DFT results

| crystal | space group | system | experiment | functional | remark | result |
|---|---|---|---|---|---|---|
| chalcopyrite cadmium germanium arsenide | - | chromium-for-germanium substitution, 1/8 substitution | - | DFT (r2SCAN) | - | lattice parameter a 5.976 Å; c lattice constant 11.29 Å; average distance from the dopant site to its 4 nearest neighbors 2.397 Å; atomic volume change ΔΩ/Ω0 -0.408 % |
| Zr5Mo | P-1 | - | - | DFT (r2SCAN) | - | lattice parameter a 3.412 Å; b lattice parameter 5.803 Å; c lattice constant 7.371 Å; crystal density 6.998 g/cm^3; mean nearest-neighbour distance 2.883 Å; average distance d_avg from Mo to the 8 nearest atoms 2.857 Å |
| CaMgAg4 | F-43m | Cd substituting for Mg, 1 in 4 | - | DFT (r2SCAN) | - | lattice parameter a 7.894 Å; average distance from the dopant site to its 16 nearest neighbors 3.311 Å; atomic volume change ΔΩ/Ω0 -0.167 % |
| TiMoGe4 | C2/m | Zr substituting for Ti, 1 in 6 | - | DFT (r2SCAN) | - | lattice parameter a 9.032 Å; b lattice parameter 3.321 Å; c lattice constant 6.755 Å; average distance from the dopant site to its 10 nearest neighbors 2.813 Å; atomic volume change ΔΩ/Ω0 1.336 % |
| Hf3Zr2Ge3 | P63/mcm | gallium-for-germanium substitution, 1/12 substitution | - | DFT (r2SCAN) | - | lattice parameter a 8.008 Å; c lattice constant 5.572 Å; average distance from the dopant site to its 11 nearest neighbors 2.938 Å; atomic volume change ΔΩ/Ω0 0.170 % |
| PuOsB4 | Cmmm | cobalt-for-osmium substitution, 1/4 substitution | - | DFT-PBEsol | not the ground state | lattice parameter a 7.297 Å; b lattice parameter 9.352 Å; c lattice constant 3.454 Å; average distance from the dopant site to its 10 nearest neighbors 2.278 Å; atomic volume change ΔΩ/Ω0 -1.807 % |
| NaAg2SbBr6 | R3 | - | - | DFT (r2SCAN) | - | lattice parameter a 7.243 Å; c lattice constant 19.63 Å |
| YTiSi2O7 | C2 | hydrogen-for-oxygen substitution (site 2 of 4), doped with 14.3% hydrogen | - | DFT (r2SCAN) | - | lattice parameter a 6.661 Å; b lattice parameter 8.679 Å; c lattice constant 4.754 Å; mean nearest-neighbor distance dNN of the dopant site 1.534 Å; atomic volume change ΔΩ/Ω0 3.373 % |
| La6CO5 | C2/m | - | - | DFT (r2SCAN) | - | lattice parameter a 6.379 Å; b lattice parameter 11.06 Å; c lattice constant 6.394 Å; crystal density 7.231 g/cm^3; mean nearest-neighbour distance 2.583 Å; β angle of the conventional unit cell 109.6 deg |
| Rb3KNa2Bi2 | P3m1 | tin-for-bismuth substitution (site 1 of 2), 1/8 substitution | - | DFT (r2SCAN) | - | lattice parameter a 5.829 Å; c lattice constant 11.63 Å; average distance from the dopant site to its 3 nearest neighbors 3.370 Å; atomic volume change ΔΩ/Ω0 0.342 % |
| BaCaCdPAs | Cmc21 | - | - | hybrid DFT (HSE06) | - | lattice parameter a 4.399 Å; b lattice parameter 17.46 Å; c lattice constant 7.211 Å; crystal density 4.746 g/cm^3; mean nearest-neighbour distance 2.831 Å; minimum nearest-neighbour distance 2.627 Å |
| La7In | Fm-3m | - | - | DFT (r2SCAN) | - | lattice parameter a 10.31 Å |
| Cd4MgSeTe4 | P1 | - | - | hybrid DFT (HSE06) | - | lattice parameter a 4.570 Å; b lattice parameter 7.903 Å; c lattice constant 10.18 Å; crystal density 5.262 g/cm^3; mean nearest-neighbour distance 2.747 Å; average distance d_avg from Se to the 4 nearest atoms 2.671 Å |
| Ru3CuAl6 | C2 | Fe substituting for Cu, 1 in 4 | - | DFT (r2SCAN) | - | lattice parameter a 4.333 Å; b lattice parameter 14.34 Å; c lattice constant 4.335 Å; average distance from the dopant site to its 14 nearest neighbors 2.744 Å; atomic volume change ΔΩ/Ω0 -0.650 % |
| Y2PdGa2 | C2/m | zinc-for-gallium substitution (4-fold site), doped with 8.33% zinc | - | DFT (r2SCAN) | - | lattice parameter a 10.63 Å; b lattice parameter 4.309 Å; c lattice constant 10.53 Å; average distance from the dopant site to its 4 nearest neighbors 2.632 Å; atomic volume change ΔΩ/Ω0 -0.113 % |
| seligmannite CuPbAsS3 | - | - | a = 7.634, b = 8.076, c = 8.737 Å (diffraction, on the paper's own axes) | DFT (r2SCAN) | - | lattice parameter a 7.613 Å; b lattice parameter 8.148 Å; c lattice constant 8.953 Å |